* α-Pb3V2O8 [C2]: hybrid DFT (HSE06) calculated energy band gap 4.04 eV
* ordered MgSn0.5Si0.5N2 [I-4, #82], under uniaxial strain of +1.6% in the [001] direction: DFT (r2SCAN) directionally averaged hole effective mass (harmonic mean) 1.154 m0, strain energy 0.953 meV atom⁻¹, tension-positive uniaxial stress 1.625 GPa
* Al4 N5 Y1 [R-3m, #166], (10-10) plane strained biaxially by +2%, remaining dimensions unchanged: PET-MAD-S 1.6+D3(BJ) (machine-learned potential) strain energy 13.18 meV atom⁻¹, average in-plane stress (σxx + σyy)/2 (tensile > 0) 10.77 GPa
* Al1 Ga2 In3 Sb6 [Cm, #8]: MACE-MPA-0 (machine-learned potential) ΘD (elastic) 208.6 K
* xenotime YPO4, +6.75% [100]/[001] shear strain: HSE06@PBE calculated energy band gap 7.92 eV; vs experiment: unstrained YPO4 (I41/amd): optical gap = 8.55 eV (powder, 7 K, exciton peak in VUV luminescence excitation spectrum)
* PbGeSeS3 [P1]: PET-MAD-S 1.6 (machine-learned potential) bulk modulus B0 17 GPa
* Pb3 S1 Se2 [I4/mmm, #139]: DFT (LDA) (remark: doubtful: the gap is so narrow that the bands may be crossed or inverted) calculated lowest direct bandgap 0.088 eV
* Co3 Rh1 [Pmm2, #25]: MACE-MPA-0 (machine-learned potential) ΔEf 0.03 eV atom⁻¹
* Ag1 H2 Pr1 [P-3m1, #164], under 1.5 GPa: rev-vdW-DF2+U calculated energy band gap 0.00 eV
* cubic perovskite SrSnO3: DFT-PBEsol bulk modulus B0 160 GPa
* Co1 Fe1 Mn1 Pt1 [Pmmm, #47]: SevenNet-l3i5 (machine-learned potential) polycrystalline shear modulus in the Voigt-Reuss-Hill approximation 73.93 GPa, polycrystalline Young's modulus (Hill) 196.7 GPa, highest Gamma-point phonon wavenumber of the calculated cell 250.3 cm⁻¹, Poisson's ratio from the Hill-averaged bulk and shear moduli 0.330, isotropic aggregate VP 4.914 km/s, transverse sound velocity vt of the polycrystalline aggregate 2.474 km/s
* ordered Ga0.8Al0.2As [Cm, #8], under uniaxial strain of -1% in the [010] direction: GFN1-xTB (tight binding) average volume per atom 23.4 Å^3/atom